- wurtzite AlN (10-10), t_film = 10.8 Å: PBEsol theoretical band gap Eg 2.69 eV [experimental value: bulk AlN (P63mc): band gap = 6.1 eV]
- brucite H2MgO2 (P-3m1): PBE+D3(BJ) theoretical band gap Eg 4.51 eV
- β-GaS (P63/mmc), sheet, 1 layer: LDA theoretical band gap Eg 2.41 eV [experimental value: GaS (beta-GaS, hexagonal layered, P63/mmc): band gap = 2.44 eV (few layers, 10.3 nm, spectroscopic imaging ellipsometry)]
- ZrTiSeSO4, nanosheet: HSEsol theoretical band gap Eg 1.74 eV
- PbSn (100) (Pmma, #51), t_film = 9.5 Å: PBEsol theoretical band gap Eg 0.00 eV
- CaCdF4 (Pmmn): PBEsol+D3 theoretical band gap Eg 4.26 eV
- SnC2Si9 (P3): LDA theoretical band gap Eg 0.59 eV
- CdGeI4 (Pm, #6), nanosheet, thickness of 2 layers: LDA theoretical band gap Eg 1.73 eV
- WMoO6 (Pm), sheet, 2 layers: PBE0@PBE theoretical band gap Eg 2.91 eV
- NaBiO2 (001) (P21/m, #11), t_film = 12.9 Å: r2SCAN (remark: doubtful: the cells may differ in a second way, such as a distortion that only some of them made, so their differences needn't come from the stated change) theoretical band gap Eg 2.68 eV
- TiSb2 (I4/mcm, #140): LDA theoretical band gap Eg 0.00 eV
- KYS2 (11-20) (R-3m, #166), t_film = 6.1 Å: PBEsol theoretical band gap Eg 1.77 eV [experimental value: KYS2 (R-3m): optical gap = 4.01 eV (at room temperature, from photoluminescence excitation spectra, on an Eu-doped single crystal)]
- LiVO3 (C2/c): HSE06 theoretical band gap Eg 3.95 eV
- CdO, (001) slab, ca. 7 Å thick, outermost cadmium exchanged for magnesium: revPBE theoretical band gap Eg 1.37 eV
- Mo2S3Te (Cm, #8): rev-vdW-DF2 theoretical band gap Eg 0.68 eV
- GeSiO4 (C2221, #20): HSE06@PBE theoretical band gap Eg 6.14 eV
- L10 NiFe (101) (P4/mmm, #123), t_film = 6.2 Å: LDA theoretical band gap Eg 0.00 eV
- Ga2AlAs3 (Imm2): HSE06@PBE theoretical band gap Eg 1.32 eV
- hexagonal Y2O3 (P-3m1, #164): WC theoretical band gap Eg 4.07 eV [experimental value: Y2O3 (cubic, Ia-3): band gap = 5.6 eV]
- Hf3C2N (001) (Immm, #71), t_film = 4.8 Å: PBEsol theoretical band gap Eg 0.00 eV
- α-LiGaO2 (R-3m, #166): HSE06 theoretical band gap Eg 5.83 eV [experimental value: LiGaO2 (Pna21): band gap = 5.6 eV (powder, optical band gap)]
- GeSiP2 (Cm, #8), nanosheet, layer count 1: r2SCAN+D3(BJ)-ATM theoretical band gap Eg 1.91 eV
- Mg4As2BrCl (P2/m, #10): HSE06@PBE theoretical band gap Eg 1.39 eV
- InSc2N3 (P3m1), (11-20) surface, 6.9 Å film: HSE06 theoretical band gap Eg 2.29 eV
- WGeSi (110) (P4/mmm, #123), t_film = 4.6 Å: PBE theoretical band gap Eg 0.00 eV
- SO6I2 (C2/c, #15), nanosheet, thickness of 2 layers: HSE06@PBE theoretical band gap Eg 3.16 eV
- hexagonal-diamond Ge (0001), 6.7 Å layer with hydrogen surface passivation: HSE06 theoretical band gap Eg 1.09 eV
- BiBr3 (P-31m, #162), nanosheet, layer count 1: PBE+D3 theoretical band gap Eg 3.02 eV
- zinc-blende SiGe (110), 15.8 Å layer with hydrogen surface passivation: PBE0@PBE theoretical band gap Eg 2.17 eV [experimental value: Si0.5Ge0.5 (alloy, amorphous): optical gap = 1.43 eV (film, hydrogenated a-Si,Ge:H, about 50 at.% Ge, magnetron sputtered, Tauc plot)]
- BaSrHf2O6 (P4/mmm, #123): PW91 theoretical band gap Eg 3.73 eV
- Mo3ReS5Te3 (Cm, #8), nanosheet, thickness of 2 layers: PBE+D3(BJ) theoretical band gap Eg 0.00 eV
- Al2MgO4 spinel (Fd-3m, #227): LDA theoretical band gap Eg 5.61 eV